DFT results

Hg (P6/mmm) by DFT-PBEsol -> cell parameter a 5.262 Å, crystal density 13.60 g/cm3 [lab value: Hg (rhombohedral, R-3m): density 14.26 g/cm³]
GaYN$_{2}$ (P$\bar{4}$m2, no. 115), on the lattice of InGaN2 by DFT (LDA) -> frequency of the lowest Γ-point optical mode (negative values denote imaginary frequencies) 149.2 cm^-1
BiSb (P6$_{3}$/mmc, no. 194) by TPSS -> volume per atom 32.5 Å³/atom
Mo$_{2}$S$_{3}$Te (P3m1, no. 156), -1.5% biaxial strain in the (0001) plane by GLLB-SC -> m$_{h}$* (harmonic average over directions) 1.190 m₀
β-SnS by r²SCAN+rVV10 -> volume per atom 23.9 Å³/atom [lab value: SnS (Pnma): volume 24.19 Å³/atom (diffraction)]
AlInZn$_{3}$O$_{6}$ (R3m, no. 160) by r²SCAN+D3(BJ) -> volume per atom 11.3 Å³/atom
SnMgO$_{2}$ (Imma, no. 74), +0.5% uniaxial strain along [010] by PBE+D3(BJ) -> volume per atom 16.4 Å³/atom
WSnO$_{5}$ (Pmn2$_{1}$, no. 31), -1.5% biaxial strain in the (010) plane by DFT-r2SCAN -> cell parameter a 3.745 Å, cell length b 3.892 Å, c 13.18 Å, crystal density 6.615 g/cm3, avg. NN distance r$_{NN}$ 1.874 Å, d$_{min}$(Sn–first shell) 1.942 Å
In$_{2}$GeSiO$_{7}$ (C2/m, no. 12), C2/m order with 0% unlike pairs by DFT-PBE -> heat of formation -1.93 eV atom⁻¹
Co$_{3}$IrSi$_{4}$ (R3, no. 146), -2% biaxial strain in the (0001) plane by PW91 -> calculated energy band gap 0.00 eV
Cs$_{3}$BrI$_{2}$ (C2/m, no. 12) by DFT-PBEsol -> frequency of the lowest Γ-point optical mode (negative values denote imaginary frequencies) 35.06 cm^-1
TiAlPbLaO$_{6}$ (P4$_{2}$/mmc, no. 131) by MACE-MPA-0 (machine-learned potential) -> G$_{VRH}$ 101.1 GPa, E$_{VRH}$ 256.3 GPa, maximum phonon frequency at Γ (simulation cell) 758.4 cm^-1, ΔE relative to the F$\bar{4}$3m configuration 19.37 meV/atom, VRH Poisson's ratio 0.267, speed of sound (longitudinal, polycrystalline) 6.628 km s⁻¹